[PBE+U] Bi3 Cr1 Gd1 [Pbcm]: ΔHf = -0.19 eV atom⁻¹
[r²SCAN+rVV10] orthorhombic PdSi (remark: doubtful: it includes the strain energy of another functional's geometry): ΔHf = -0.52 eV atom⁻¹; vs experiment: formation enthalpy -57.7 kJ/mol, or -0.299 eV/atom (298 K)
[MACE-MPA-0 (machine-learned potential)] F6 K2 Mn1 Na1 [I4/mmm], -1.2% (001) biaxial strain: mean atomic volume = 15.2 Å^3/atom
[SevenNet-0 (machine-learned potential)] zircon-type BiVO4, -1.2% axial strain in the [110] direction: mean atomic volume = 14.9 Å^3/atom; vs experiment: unstrained BiVO4 (I41/amd): volume 14.63 Å³/atom (diffraction)
[DFT-PBEsol] Ni4SiGe3 [Pm], +3% biaxial strain in the (100) plane: electronic density of states near the Fermi level (within about 0.2 eV) = 0.348 states/eV per atom, mean in-plane stress (negative in compression) = 5.208 GPa
[SevenNet-l3i5 (machine-learned potential)] Ba3 O9 Ru2 Sn1 [Cmmm]: mean atomic volume = 13.9 Å^3/atom
[DFT-PBE] layered perovskite Sr2RuO4 [I4/mmm], -1.6% biaxial strain in the (001) plane: out-of-plane strain normal to (001) = 1.013 %
[DFT-r2SCAN] Al1 C3 Nb4 [P63/mmc]: electronic density of states near the Fermi level (within about 0.4 eV) = 0.290 states/eV per atom
[DFT (LDA)] GeSi2 [C2/m]: hole conductivity effective mass (directional harmonic mean) = 0.215 m0
[DFT-PBEsol] Sr2TiRuO6 [P4/mmm], -2.25% biaxial strain in the (001) plane: mean atomic volume = 11.5 Å^3/atom
[DFT-r2SCAN] Bi1 Cr3 Na2 O8 [R-3m]: theoretical Eg sampled on the k-grid (possibly larger than the full-zone gap, set to 0 when less than 0.1 eV) = 0.51 eV
[DFT (LDA)] TiVGe2Si2 [F222], +1.12% shear strain between [001] and [100]: electronic density of states near the Fermi level (within about 0.2 eV) = 0.355 states/eV per atom